{"compound": "RuZn3", "space_group": "Pm-3m", "method": "r²SCAN", "G-modulus [GPa]": 68, "Young's modulus [GPa]": 179}
{"compound": "La2RhO4", "space_group": "Cmce", "method": "r²SCAN", "formation energy from the elements [eV atom⁻¹]": -2.70}
{"compound": "inverse trirutile V2WO6", "method": "PBE", "formation energy from the elements [eV atom⁻¹]": -2.24}
{"compound": "Sc2BPS6", "space_group": "R3", "method": "r2SCAN+rVV10", "total magnetic moment per atom [μ_B/atom]": 0.00}
{"compound": "NaPaF6", "space_group": "Fm-3m", "method": "r²SCAN", "formation energy from the elements [eV atom⁻¹]": -3.81}
{"compound": "LiLaTc2O6", "space_group": "Pmc2_1", "method": "PBEsol", "ρ_calc [g/cm^3]": 6.33}
{"compound": "Sr2CrTaO6", "space_group": "I4/m", "method": "r²SCAN", "ρ_calc [g/cm^3]": 6.84, "decomposition energy ΔEd (compound minus competing phases) [meV per atom]": -72, "cohesion energy [eV atom⁻¹]": 6.37}
{"compound": "CrNbF6", "space_group": "P-1", "method": "r2SCAN+U", "maximum local magnetic moment [μB]": 3.13, "volume magnetization μ0M [T]": 0.50, "magnetic energy difference ΔE = E_other − EFM (lowest-energy other order) [meV per magnetic atom]": 4.3}
{"compound": "Ni(OH)3", "space_group": "R3c", "method": "r2SCAN+U+rVV10", "ρ_calc [g/cm^3]": 3.80, "decomposition energy ΔEd (compound minus competing phases) [meV per atom]": 45, "DOS(EF) [per eV per atom]": 0.06}
{"compound": "HfZr2", "space_group": "P6/mmm", "method": "r²SCAN", "total magnetic moment per atom [μ_B/atom]": 0.00}
{"compound": "MnReI2Cl4", "space_group": "C2", "method": "r2SCAN+U", "total magnetic moment per atom [μ_B/atom]": 0.00}
{"compound": "copper germanate (CuGeO3)", "space_group": "P2/m", "method": "r²SCAN", "average volume per atom [A^3/atom]": 9.8, "measured": "CuGeO3 (Pmma): volume 11.95 Å³/atom (diffraction)"}
{"compound": "TaVH2Se4", "space_group": "P-6m2", "method": "r2SCAN+rVV10", "formation energy from the elements [eV atom⁻¹]": -0.72}
{"compound": "Ta9C8S2", "space_group": "R-3m", "method": "r2SCAN+rVV10", "average volume per atom [A^3/atom]": 12.3}
{"compound": "EuBe3O4", "space_group": "P-62c", "method": "PBE", "total magnetic moment per atom [μ_B/atom]": 0.88}
{"compound": "Li2AlRhS4", "space_group": "P21/m", "method": "r²SCAN", "total magnetic moment per atom [μ_B/atom]": 0.00}